DFT results

## Sr3HfGeO7 (#107)
PBEsol results
hole eff. mass (directional harmonic avg.): 1.449 m₀

## Rb2Sn2SbBi (#156)
TASK results
hole eff. mass (directional harmonic avg.): 0.414 m₀

## C19Cr2Fe3O19Sb2 (#2)
r²SCAN+rVV10 results
remark: doubtful
hole eff. mass (directional harmonic avg.): 4.055 m₀

## BPH5Br (#36)
rev-vdW-DF2 results
remark: doubtful
hole eff. mass (directional harmonic avg.): 3.444 m₀

## Sc2VPO8 (#119)
vdW-DF3-opt2 results
hole eff. mass (directional harmonic avg.): 4.960 m₀

## C10H6Te2 (#2), -3.6% equibiaxial strain in (001)
rVV10 results
hole eff. mass (directional harmonic avg.): 1.262 m₀
E_strained − E_unstrained: 3.410 meV per atom
avg. in-plane stress (+ = tension): -1.450 GPa

## orthorhombic GeS (#62), sheared by +5.4% between the [010] and [001] axes
HLE16 results
hole eff. mass (directional harmonic avg.): 1.214 m₀
median optical transition energy: 4.699 eV
measured: unstrained GeS (orthorhombic layered, Pnma): hole mass 1.59 m_e (along b, 77 K, ARPES)

## Hf3SiO8 (#121)
AM05 results
hole eff. mass (directional harmonic avg.): 2.148 m₀

## Mo2VReS8 (#44), +2.4% equibiaxial strain in (010)
rev-vdW-DF2 results
remark: doubtful: the gap is so narrow that the bands may be inverted
hole eff. mass (directional harmonic avg.): 0.760 m₀

## AgGaO2 (#33)
rSCAN results
remark: doubtful
hole eff. mass (directional harmonic avg.): 5.214 m₀

## In2CS (#115)
rVV10 results
hole eff. mass (directional harmonic avg.): 0.118 m₀

## ZrS2, 2D slab, cell parameters taken from SnS2
r2SCAN results
hole eff. mass (directional harmonic avg.): 0.280 m₀

## CuGaSTe (#9)
LAK results
hole eff. mass (directional harmonic avg.): 0.352 m₀

## Cd4MnS4Se (#82), FM state
N12 results
hole eff. mass (directional harmonic avg.): 0.342 m₀
maximum local spin moment: 4.192 Bohr magnetons

## Cd2Al2S2Se3 (#164)
PBEsol+D3 results
hole eff. mass (directional harmonic avg.): 0.414 m₀

## Ag3ClI2 (Imm2)
PBEsol results
hole eff. mass (directional harmonic avg.): 0.460 m₀
Hill shear modulus: 5.03 GPa
aggregate Young's modulus Y (VRH): 14.39 GPa
VRH Poisson's ratio: 0.431
isotropic aggregate V_P: 2.743 km/s

## C2H4N4 (P21/c)
optB88-vdW results
hole eff. mass (directional harmonic avg.): 4.993 m₀

## ordered Zr0.75Ti0.25O2 (#215), +2.4% equibiaxial strain in (001)
r2SCAN results
remark: doubtful: two programs disagree under PBEsol
hole eff. mass (directional harmonic avg.): 1.964 m₀

## Bi2InS4I (#12)
r2SCAN results
hole eff. mass (directional harmonic avg.): 0.782 m₀

## CsPbInBr5Cl (#1), external pressure of 1.5 GPa
AM05 results
hole eff. mass (directional harmonic avg.): 1.420 m₀

## AlBiO3 (#12), +2% equibiaxial strain in (001)
LDA results
remark: doubtful
hole eff. mass (directional harmonic avg.): 2.189 m₀

## BaSrHfS4 (#65), +1% equibiaxial strain in (001)
vdW-DF3-opt2 results
remark: doubtful
hole eff. mass (directional harmonic avg.): 0.864 m₀

## ScBiH2ClI3 (P3m1)
LDA results
hole eff. mass (directional harmonic avg.): 0.150 m₀

## KO (#64)
LDA results
hole eff. mass (directional harmonic avg.): 3.485 m₀